Computed values

* Ba2YFeO5 in P21/c: r²SCAN+U Ba-projected mean phonon frequency 97 1/cm, Y-projected mean phonon frequency 195 1/cm, Fe-projected mean phonon frequency 282 1/cm, O-projected mean phonon frequency 350 1/cm
* 2H-niobium disulfide in P63/mmc: r²SCAN+rVV10 centroid of the phonon DOS 252 1/cm, first-moment Debye temperature 483 K, widest gap in the phonon density of states 0 1/cm, zero-point energy correction 46.8 meV per atom, constant-volume specific heat capacity at 298 K 0.417 J g⁻¹ K⁻¹; vs expt.: Debye temperature = 259 K (2H, calorimetric, heat capacity)
* KSrNb2O6F in Immm: r2SCAN meta-GGA K-projected mean phonon frequency 115 1/cm, Sr-projected mean phonon frequency 129 1/cm, Nb-projected mean phonon frequency 265 1/cm, O-projected mean phonon frequency 416 1/cm, F-projected mean phonon frequency 264 1/cm
* chromium aluminum carbide MAX phase: r2SCAN meta-GGA Cr-projected mean phonon frequency 275 1/cm, Al-projected mean phonon frequency 280 1/cm, C-projected mean phonon frequency 609 1/cm
* CsCoScSe3 in Cmcm: r²SCAN+rVV10 Cs-projected mean phonon frequency 60 1/cm, Co-projected mean phonon frequency 178 1/cm, Sc-projected mean phonon frequency 186 1/cm, Se-projected mean phonon frequency 141 1/cm
* Ti7NbN8 in Fm-3m: r2SCAN meta-GGA Ti-projected mean phonon frequency 238 1/cm, Nb-projected mean phonon frequency 187 1/cm, N-projected mean phonon frequency 527 1/cm
* C7H5KOS in C2/c: r²SCAN+rVV10 K-projected mean phonon frequency 118 1/cm, H-projected mean phonon frequency 1651 1/cm, C-projected mean phonon frequency 840 1/cm, O-projected mean phonon frequency 487 1/cm, S-projected mean phonon frequency 233 1/cm
* TbMnO3 in Pnma: r²SCAN+U Tb-projected mean phonon frequency 134 1/cm, Mn-projected mean phonon frequency 290 1/cm, O-projected mean phonon frequency 416 1/cm
* MgHg3Se4 in P-43m: r²SCAN+rVV10 centroid of the phonon DOS 123 1/cm, first-moment Debye temperature 237 K, widest gap in the phonon density of states 93 1/cm, zero-point energy correction 23.0 meV per atom, constant-volume specific heat capacity at 298 K 0.203 J g⁻¹ K⁻¹
* magnesium tetrafluoroborate in C2/m: r²SCAN+rVV10 Mg-projected mean phonon frequency 336 1/cm, B-projected mean phonon frequency 904 1/cm, F-projected mean phonon frequency 365 1/cm
* PbFCl-type HoSF: r2SCAN meta-GGA Ho-projected mean phonon frequency 119 1/cm, S-projected mean phonon frequency 266 1/cm, F-projected mean phonon frequency 282 1/cm
* SiOF2 in P21: r²SCAN+rVV10 Si-projected mean phonon frequency 611 1/cm, O-projected mean phonon frequency 547 1/cm, F-projected mean phonon frequency 347 1/cm
* neodymium manganite in Pnma: r²SCAN+U centroid of the phonon DOS 323 1/cm, first-moment Debye temperature 620 K, widest gap in the phonon density of states 0 1/cm, zero-point energy correction 60.1 meV per atom, constant-volume specific heat capacity at 298 K 0.404 J g⁻¹ K⁻¹
* Sb4Te3Se3 in Cm: r²SCAN+rVV10 centroid of the phonon DOS 97 1/cm, first-moment Debye temperature 186 K, widest gap in the phonon density of states 0 1/cm, zero-point energy correction 18.1 meV per atom, constant-volume specific heat capacity at 298 K 0.221 J g⁻¹ K⁻¹
* BaTeSe in Cc: r²SCAN+rVV10 Ba-projected mean phonon frequency 82 1/cm, Te-projected mean phonon frequency 91 1/cm, Se-projected mean phonon frequency 103 1/cm
* Y4C7 in P21/c: r2SCAN meta-GGA centroid of the phonon DOS 451 1/cm, first-moment Debye temperature 866 K, widest gap in the phonon density of states 503 1/cm, zero-point energy correction 83.9 meV per atom, constant-volume specific heat capacity at 298 K 0.448 J g⁻¹ K⁻¹
* hexagonal tungsten disilicide in P6222: r2SCAN meta-GGA W-projected mean phonon frequency 166 1/cm, Si-projected mean phonon frequency 333 1/cm
* 4H-niobium diselenide: r²SCAN+rVV10 Nb-projected mean phonon frequency 197 1/cm, Se-projected mean phonon frequency 167 1/cm
* LiCuF4 in P21/c: r2SCAN meta-GGA Li-projected mean phonon frequency 299 1/cm, Cu-projected mean phonon frequency 290 1/cm, F-projected mean phonon frequency 307 1/cm
* PdSiSe3 in C2/m: r²SCAN+rVV10 Pd-projected mean phonon frequency 148 1/cm, Si-projected mean phonon frequency 358 1/cm, Se-projected mean phonon frequency 159 1/cm
* SrMgNiF6 in P-31c: r²SCAN+U Sr-projected mean phonon frequency 137 1/cm, Mg-projected mean phonon frequency 355 1/cm, Ni-projected mean phonon frequency 238 1/cm, F-projected mean phonon frequency 287 1/cm
* V3AsTe3 in P63/m: r2SCAN meta-GGA V-projected mean phonon frequency 213 1/cm, As-projected mean phonon frequency 174 1/cm, Te-projected mean phonon frequency 117 1/cm
* rock salt yttrium phosphide: r2SCAN meta-GGA Y-projected mean phonon frequency 150 1/cm, P-projected mean phonon frequency 260 1/cm
* Ir5B4 in P63/mmc: r2SCAN meta-GGA Ir-projected mean phonon frequency 145 1/cm, B-projected mean phonon frequency 449 1/cm
* HfZr2C3 in P-3m1: r2SCAN meta-GGA Hf-projected mean phonon frequency 156 1/cm, Zr-projected mean phonon frequency 220 1/cm, C-projected mean phonon frequency 540 1/cm
* Sr5Au2O8 in I4/mmm: r2SCAN meta-GGA Sr-projected mean phonon frequency 137 1/cm, Au-projected mean phonon frequency 149 1/cm, O-projected mean phonon frequency 380 1/cm
* BiCoO(PO4) in P21/c: r²SCAN+U Bi-projected mean phonon frequency 107 1/cm, Co-projected mean phonon frequency 201 1/cm, P-projected mean phonon frequency 630 1/cm, O-projected mean phonon frequency 474 1/cm
* trirutile cobalt tantalate: r²SCAN+U Co-projected mean phonon frequency 197 1/cm, Ta-projected mean phonon frequency 166 1/cm, O-projected mean phonon frequency 454 1/cm
* LaZnSbO in P4/nmm: r2SCAN meta-GGA La-projected mean phonon frequency 123 1/cm, Zn-projected mean phonon frequency 120 1/cm, Sb-projected mean phonon frequency 111 1/cm, O-projected mean phonon frequency 339 1/cm
* Ba2BiMnS5 in Cmc21: r²SCAN+rVV10 Ba-projected mean phonon frequency 87 1/cm, Bi-projected mean phonon frequency 74 1/cm, Mn-projected mean phonon frequency 187 1/cm, S-projected mean phonon frequency 192 1/cm
* BaCaTe4 in P4/nbm: r²SCAN+rVV10 Ba-projected mean phonon frequency 84 1/cm, Ca-projected mean phonon frequency 146 1/cm, Te-projected mean phonon frequency 91 1/cm
* rubidium copper trifluoride in I4/mcm: r2SCAN meta-GGA Rb-projected mean phonon frequency 97 1/cm, Cu-projected mean phonon frequency 211 1/cm, F-projected mean phonon frequency 259 1/cm